Simulation summary

Q: What does MACE-MPA-0 (machine-learned potential) give for MnAu₂Al in Pmmm (remark: doubtful: it relaxed to a cell whose proportions differ from the given one's by over 8%)?
A: The shear modulus (Hill average) is 31.25 GPa, the Young's modulus (Hill average) is 86.53 GPa, the highest zone-centre vibration of the computed cell is 212.0 cm⁻¹, the Poisson's ratio (Hill average) is 0.385, the longitudinal speed of sound in a polycrystal is 3.721 km/s and the transverse speed of sound in a polycrystal is 1.611 km/s.

Task: estimate the CHGNet 0.3.0+D3(BJ) (machine-learned potential) result for SeO₂ in Pmc2₁ (-1% biaxial strain in the (010) plane) (remark: doubtful: it relaxed to a cell whose proportions differ from the given one's by over 8%).
Answer: volume 13.4 Å³/atom
Measurements on unstrained SeO2 (P42/mbc) find a volume of 14.75 Å³/atom (286 K, diffraction).

Q: What does PBEsol give for Rb2K2Zn2SnSi in Amm2?
A: The hole mass (harmonic mean over directions) is 1.052 m_e.

Q: What does TM give for Hf₆HgBi₂ in P-62m (remark: doubtful: it includes the strain energy of another functional's geometry)?
A: The formation energy is -0.15 eV/atom.

Q: What does HSE06 give for La5As4Sb in I4/mmm (+0.75% biaxial strain in the (001) plane)?
A: The density of states within about 0.2 eV of the Fermi level is 0.040 states/eV per atom.

Task: estimate the MS0 result for BaZrPI in R3m.
Answer: volume 29.6 Å³/atom

Q: What does rSCAN give for Zr4PbCdC2 in P-6m2 (remark: doubtful: it includes the strain energy of another functional's geometry)?
A: The formation energy is -0.77 eV/atom.

Task: estimate the PBEsol result for Sn2Ge3Se2Te3 in Imm2.
Answer: volume 26.4 Å³/atom

Q: What does rSCAN give for Ni₇Ge₂Si₂ in P3m1 (at 3 GPa)?
A: The density of states within about 0.4 eV of the Fermi level is 0.490 states/eV per atom.

Q: What does PET-OMat-S (machine-learned potential) give for HgZn₃SSe₃ in Cm (+1.2% biaxial strain in the (001) plane)?
A: The energy relative to the unstrained cell is 1.744 meV/atom and the mean in-plane stress, positive in tension is 0.946 GPa.

Task: estimate the HSE06 result for HgCu₈ in I4/mmm.
Answer: calculated band gap 0.00 eV

Task: estimate the rev-vdW-DF2 result for Bi₄Se₄TeS in C2/m (remark: doubtful: the gap is so narrow that the bands may be inverted).
Answer: hole mass (harmonic mean over directions) 0.163 m_e

Task: estimate the optB88-vdW result for BaCaSbH in P6₃mc.
Answer: formation energy -0.99 eV/atom

Q: What does revM06 give for CaAg₂Se₂ in P-3m1?
A: The calculated band gap is 3.09 eV.

Task: estimate the EV93 result for Pb₂Zn₂SeTe₃ in P-4m2 (at 1.5 GPa).
Answer: median energy of the optical transitions 3.665 eV

Q: What does SevenNet-l3i5 (machine-learned potential) give for Ce₂Co₂TiGeH₂ in P4mm?
A: The shear modulus (Hill average) is 22.95 GPa, the Young's modulus (Hill average) is 62.72 GPa, the elastic constant C11 is 129.5 GPa, the elastic constant C12 is 62.49 GPa, the elastic constant C13 is 59.73 GPa and the elastic constant C33 is 92.45 GPa.

Q: What does PET-OMat-S (machine-learned potential) give for Li₃GdSb₂ in P-3m1?
A: The lowest optical phonon at the zone centre (negative if imaginary) is 87.98 cm⁻¹.

Q: What does HSE06+D3(BJ) give for C₈H₁₀N₂O₆ in P1?
A: The electron effective mass is 4.33 m_e.

Task: estimate the PET-OMat-S (machine-learned potential) result for Ag₃Cu₃Sn₂ in Pmmm.
Answer: shear modulus (Hill average) 19.25 GPa, Young's modulus (Hill average) 53.75 GPa, Poisson's ratio (Hill average) 0.396, longitudinal speed of sound in a polycrystal 3.494 km/s, transverse speed of sound in a polycrystal 1.451 km/s and elastic Debye temperature 189.8 K

Task: estimate the PBEsol result for Fe₃Ni in Immm (at 8 GPa).
Answer: mean Fermi velocity 2.455 10⁵ m/s and largest spin moment on one atom 2.459 μB

Q: What does GFN1-xTB (tight binding) give for SiC in P3m1 (-2% biaxial strain in the (11-20) plane)?
A: The electron effective mass is 0.61 m_e.
Experimentally, unstrained SiC (α, wurtzite, P63mc) has an electron mass of 0.6 m_e.

Q: What does PBEsol give for ZrTa₃CrN₅ in R3m?
A: The spin polarisation near the Fermi level is -11.45 %.

Q: What does HSE06 give for BaYMn₄P₄ in P4/mmm (remark: doubtful)?
A: The shear modulus (Hill average) is 31.64 GPa, the Young's modulus (Hill average) is 80.24 GPa, the elastic constant C11 is 131.8 GPa, the elastic constant C12 is 39.16 GPa, the elastic constant C13 is 27.63 GPa and the elastic constant C33 is 82.74 GPa.

Task: estimate the PBEsol+DMFT result for VCu₃ in Fm-3m.
Answer: largest lasting moment of a d shell in the paramagnet 1.498 μB, largest instantaneous moment of a d shell 2.514 μB and mass enhancement of the quasiparticles 2.292